Computed values

With PET-OMat-S (machine-learned potential), we obtain for Sr2MgNbO6 [C2/m] a mean atomic volume of 13.3 Å3/atom.
Calculations on GeSi₁₀C₃ [R3m, rhombohedral] with SOGGA yield an electronic DOS in a window of about ±0.4 eV centered on the Fermi energy of 0.159 states/eV per atom.
Calculations on GaVO4 [P2/c] (on the lattice of GaTaO4) with DFT (PBEsol) yield an absorption edge at α = 10 μm⁻¹ of 1.972 eV, a reflectivity at 589 nm of 36.29 %, a n(589 nm) of 3.878, an extinction coefficient at 589 nm of 0.745, a n(193 nm) of 1.808 and an extinction coefficient at 193 nm of 1.804.
Calculations on Ti₂CuAl [P2₁/m, monoclinic] (ε = +2.4% along [100], all other strain components zero) with r2SCAN meta-GGA yield a mean NN distance of 2.640 Å, a minimum distance from Cu to its nearest neighbors of 2.522 Å and a longest Cu bond length in the first coordination shell of 3.132 Å.
With HSE06 hybrid DFT, we obtain for BaGa₂B₂O₇ [Cmcm, orthorhombic] a longest Ba bond length in the first coordination shell of 2.745 Å.
Calculations on MnCo₃ [P-6m2, hexagonal] with OFR2 (remark: doubtful) yield a formation energy from the elements of 0.06 eV atom⁻¹.
With rVV10, we obtain for C6H18B3Cl6N3Ge3 [R3c] a CBM effective mass of 0.82 m₀.
Calculations on Mo₂SnS₆ [P3m1, trigonal] with r2SCAN meta-GGA yield a computed band-gap energy of 0.17 eV.
Calculations on BaNiBiO₆ [P312, trigonal] (at the lattice parameters of BaPtBiO₆) with mTASK yield an electronic DOS in a window of about ±0.2 eV centered on the Fermi energy of 0.799 states/eV per atom, a spin polarization near the Fermi level of -99.82 % and a highest spin magnetic moment among all atomic sites of 0.154 μ_B.
With vdW-DF3-opt1, we obtain for carbon dioxide (CO₂) [P4₂/mnm, tetragonal] (P = 2 GPa) a lowest zone-center optical phonon frequency (negative if imaginary) of 132.3 1/cm.
Calculations on Mo₃VSe₃Te₅ [P3m1, trigonal] with r2SCAN+rVV10 yield a lattice constant a of 3.470 Å, a cell parameter along the c axis of 27.44 Å, a crystal density of 7.043 g/cm³, a mean NN distance of 2.625 Å, a minimum distance from Se to its nearest neighbors of 2.493 Å and a longest Se bond length in the first coordination shell of 2.559 Å.
With MACE-MPA-0 (machine-learned potential), we obtain for ordered TiTa₀.₅Nb₀.₅RuAl₅ [I4/mmm, tetragonal] (remark: doubtful: this method may have relaxed the cell to another structure than the given one) a C44 of 19.73 GPa.
With DFT (PBEsol), we obtain for Y₂FeC [Immm, orthorhombic] (antiferromagnetic order between adjacent (110) planes) a reflectivity at 589 nm of 43.19 %, a n(589 nm) of 2.198, an extinction coefficient at 589 nm of 2.291, a n(193 nm) of 1.450 and an extinction coefficient at 193 nm of 1.430.
Calculations on LiNbO3-type ZnTiO3 [R3c] with MACE-MPA-0 (machine-learned potential) yield a relative energy taking the R-3 atomic ordering with 25% unlike-species pairs as zero of 25.22 meV atom⁻¹.
With AM05, we obtain for ZnIr₂Ge [Fm-3m, cubic] an electronic DOS in a window of about ±0.2 eV centered on the Fermi energy of 0.412 states/eV per atom and an average Fermi velocity of 3.468 10⁵ m/s.
With HSE06 hybrid DFT, we obtain for UAu₂ [P6/mmm, hexagonal] (remark: not the ground state; doubtful: it relaxed to a cell whose proportions differ from the given one's by over 8%) an electronic DOS in a window of about ±0.2 eV centered on the Fermi energy of 0.445 states/eV per atom, a spin polarization near the Fermi level of -5.99 % and a highest spin magnetic moment among all atomic sites of 2.208 μ_B. In the lab, it shows an ordered moment of 1 μB (for U, 2 K, magnetometry and neutron diffraction).